Calculated properties

compound	space group	system	measured	theory	remark	average volume per atom [Å³ per atom]
ordered K2Se0.5S2.5	Cm, #8	-	-	PBEsol	-	26.4
ZrNb2Al2	P4/mbm	-	-	r2SCAN+SOC	-	18.1
ordered BeMgS0.5Te1.5	Pmm2, #25	-	-	HSE06	-	25.0
ordered In0.5Al0.5Se	C2/c, #15	-	-	r²SCAN	-	27.4
LuSi2NbO8	I-4m2, #119	-	-	r²SCAN	-	10.9
Rh-Pd-Zn compound Rh2PdZn3	P4/mmm, #123	at 4 GPa	-	PET-OMAD-S (machine-learned potential)	-	13.0
CdAc2O4 (cadmium actinium oxide)	I4/mmm, #139	-	-	MACE-MPA-0 (machine-learned potential)	-	17.1
Cr3Ir	Pm-3n	-	volume = 12.85 Å³/atom (diffraction)	optB88-vdW	-	12.4
Ca4CdAs (calcium cadmium arsenide)	P4/mmm, #123	-	-	BEEF-vdW	-	33.6
rock-salt PbSe	Fm-3m, #225	at 4 GPa	PbSe (Fm-3m) at ambient pressure: volume = 28.67 Å³/atom (298 K, diffraction)	PBEsol	-	26.5
MgCs2C2O6	R-3m, #166	-	-	PBEsol	doubtful: it relaxed to a cell whose proportions differ from the given one's by over 8%	15.4
Ba-Sr-Ca-Zn compound Ba6Sr2CaZn3	Cmm2, #35	-	-	r²SCAN	-	45.4
NaBeP (sodium beryllium phosphide)	P6_3/mmc, #194	-	-	r²SCAN	-	17.0
ordered Sc0.5In0.5N	C2/m, #12	+1.2% uniaxial strain along [001]	-	PBEsol	-	11.9
Bi2VSbO8	I-4	-	-	AM05+U	-	13.2
NiTi	P21/m	-	volume = 13.73 Å³/atom (diffraction)	r²SCAN	-	13.5
ordered Ti0.8Zr0.2	I4/m, #87	-	-	BEEF-vdW	-	18.5
AgBO2	C2/m, #12	-	-	r²SCAN	-	12.3
LaTeO	I4/mmm, #139	-	-	r²SCAN	-	25.5
Ta4CN	I-4m2, #119	-	-	r²SCAN	-	13.6
ordered ScAl0.5In0.5	Fm-3m, #225	-	-	PET-OMat-S (machine-learned potential)	-	21.0
NaPS	P2_1/m, #11	-	-	r²SCAN	-	22.3
SbBr3	P-1, #2	at 4 GPa	SbBr3 (P212121) at ambient pressure: volume = 34.39 Å³/atom (diffraction)	PBEsol+D3(BJ)	-	26.5
ordered Cs0.5Li0.5Cl	P4/nmm, #129	-	-	HSE06	-	28.9
γ′-Co3Ti	-	+2.4% biaxial strain in the (110) plane	unstrained Co3Ti (Pm-3m): volume = 11.38 Å³/atom (diffraction)	MEAM (force field)	-	12.1
CaTlInBr4	Cm	-	-	r²SCAN	-	35.3
TiRh3	Pm-3m	+3% uniaxial strain along [111]	unstrained TiRh3 (Pm-3m): volume = 13.96 Å³/atom (diffraction)	PBEsol	-	14.0
Sr2OI2	Ibam	+2% biaxial strain in the (100) plane	unstrained Sr2OI2 (Ibam): volume = 31.09 Å³/atom (173 K, diffraction)	SCAN+rVV10	-	31.8
CaHN	Pnma, #62	-	-	optB86b-vdW	-	11.1
Hf-Ta-Pt compound HfTaPt10	C2/m, #12	-1% biaxial strain in the (001) plane	-	HSE06	-	15.5
NaCdPO4	I-4	-1.5% biaxial strain in the (100) plane	unstrained NaCdPO4 (Pna21): volume = 12.71 Å³/atom (diffraction)	MACE-MPA-0 (machine-learned potential)	-	15.8
PbGeSe2	P4/nmm	-	-	HSE06	-	26.8